First-principles data

According to SevenNet-0 (machine-learned potential), Zn2SnGeO6 (space group R3) has an average volume per atom of 11 Å3/atom. At the r2SCAN level, SnPbGe2 (space group Cm) shows an average volume per atom of 30 Å3/atom. According to r2SCAN, cubic Ba2CoMoO6 (space group No. 225) has an average volume per atom of 13 Å3/atom. As measured, it has a volume of 13.22 Å³/atom (diffraction). According to SevenNet-0 (machine-learned potential), orthorhombic Hg2BeSTe2 (space group No. 44) (remark: doubtful: it relaxed to a cell whose proportions differ from the given one's by over 8%) has a G_VRH of 10.24 GPa, a VRH Young's modulus of 28.52 GPa, a ν_VRH of 0.393, a polycrystalline longitudinal elastic wave velocity v_l of 2.894 km/s, a transverse elastic wave velocity in the polycrystal of 1.217 km/s and a θ_D from the mean sound velocity of 135.1 K. At the HSE03 level, rhombohedral PbZnTe2 (space group No. 160) shows a calculated smallest direct gap of 1.742 eV. According to PBEsol, Li2MnFeO4 (space group P2) (+1.5% uniaxial strain along [010], other dimensions held) has a mean NN distance of 1.974 Å and a distance from iron to the closest atom in its first coordination shell of 1.913 Å. At the PBE level, cuprostibite (dicopper antimonide) shows a density of states within about 0.4 eV of the Fermi energy of 0.320 states/eV per atom. According to LDA, Sn2Ge5Si (space group Ama2) has an average volume per atom of 25 Å3/atom. At the PBEsol level, orthorhombic Mn5FeSn2 (space group No. 38) (uniaxial strain ∥ [010]: +1%) shows an average volume per atom of 13 Å3/atom. According to PBE, monoclinic BiGaO3 (space group No. 12) has an average Bi-site bond length (6 nearest neighbors) of 2.462 Å. At the rev-vdW-DF2 level, hexagonal tungsten triselenide (space group No. 191) shows a density of states within about 0.4 eV of the Fermi energy of 0.777 states/eV per atom. At the r²SCAN+rVV10 level, Fe7Ir (space group P-6m2) (at 4 GPa) shows a density of states within about 0.2 eV of the Fermi energy of 1.133 states/eV per atom.